First-principles data

Measurements on undoped BAs (zincblende, F-43m) find a band gap of 1.82 eV. Within DFT-LDA, neutral antisite boron on the arsenic sublattice in cubic BAs (F-43m) (32-atom cell) is found to have a theoretical largest energy gap near the Fermi level of 0.973 eV and a theoretical energy gap between occupied and unoccupied states of 0.000 eV. Within HSE06@PBE, AsPN2F4 (Cm) is found to have a theoretical largest energy gap near the Fermi level of 5.457 eV and a theoretical energy gap between occupied and unoccupied states of 5.457 eV. As measured, Si0.5Ge0.5 (alloy, amorphous) has an optical gap of 1.43 eV (film, hydrogenated a-Si,Ge:H, about 50 at.% Ge, magnetron sputtered, Tauc plot). The neutral lithium interstitial in SiGe (Imm2) (under +1.2% of biaxial strain in the (110) plane, 32-atom cell) was studied in DFT-LDA, where its theoretical largest energy gap near the Fermi level equals 0.481 eV and its theoretical energy gap between occupied and unoccupied states equals 0.000 eV. A neutral vacancy on the nitrogen sublattice (site 3 of 3) in scandium indium nitride (Sc4InN5) (R-3m) (30-atom cell) was studied in GGA-PBEsol, where its theoretical largest energy gap near the Fermi level equals 0.822 eV and its theoretical energy gap between occupied and unoccupied states equals 0.000 eV. In the lab, CdZn3O4 (alloy, P63mc) shows a band gap of 2.46 eV (film, near-band-edge luminescence). CdZn3O4 (P3m1) was studied in r2SCAN meta-GGA, where its theoretical largest energy gap near the Fermi level equals 0.590 eV and its theoretical energy gap between occupied and unoccupied states equals 0.590 eV. In the lab, undoped LiNbO3 (R3c) shows a band gap of 4.0 eV (approximate value). Within GGA-PBE, a neutral niobium self-interstitial in ilmenite-type LiNbO3 (40-atom cell) is found to have a theoretical largest energy gap near the Fermi level of 1.925 eV and a theoretical energy gap between occupied and unoccupied states of 0.124 eV. Chlorine incorporated on the sulfur sublattice (site 3 of 3) in KLaSiS4 (P21/m) (12.5% Cl) was studied in HSE06 hybrid DFT, where its theoretical largest energy gap near the Fermi level equals 1.278 eV, its theoretical energy gap between occupied and unoccupied states equals 1.227 eV, its total magnetic moment per cell equals 1 Bohr magnetons and its maximum local spin moment equals 0.154 Bohr magnetons. Experiment gives Al0.5In0.5N (alloy, wurtzite, P63mc) an optical gap of 2.56 eV (film, sputtered on sapphire, degenerate n-type 10^20-10^21 cm-3, Burstein-Moss shifted). Within GGA-PBEsol, a neutral vacancy on the aluminum sublattice in indium aluminum nitride (InAlN2) (P3m1) (36-atom cell) (remark: doubtful: the moment doesn't fit the electron count, so bands are partly filled on this k-mesh) is found to have a theoretical largest energy gap near the Fermi level of 0.721 eV and a theoretical energy gap between occupied and unoccupied states of 0.000 eV. Within HSE06@PBE, neutral antisite phosphorus on the antimony sublattice in Al3PSb2 (Cm) (30-atom cell) is found to have a theoretical largest energy gap near the Fermi level of 1.609 eV and a theoretical energy gap between occupied and unoccupied states of 1.609 eV. Experiment gives ZrO2 (P42/nmc) a band gap of 5.78 eV (tetragonal, direct). Within HSE06@PBE, t-ZrO2 is found to have a theoretical largest energy gap near the Fermi level of 6.059 eV and a theoretical energy gap between occupied and unoccupied states of 6.059 eV. Gallium incorporated on the zinc sublattice (site 5 of 5) in CdZn5S3Se3 (P3m1) (5% Ga) was studied in WC (remark: doubtful: the moment doesn't fit the electron count, so bands are partly filled on this k-mesh), where its theoretical largest energy gap near the Fermi level equals 0.513 eV and its theoretical energy gap between occupied and unoccupied states equals 0.000 eV. Within rev-vdW-DF2, Ga2SeS (R3m) is found to have a theoretical largest energy gap near the Fermi level of 0.895 eV and a theoretical energy gap between occupied and unoccupied states of 0.895 eV.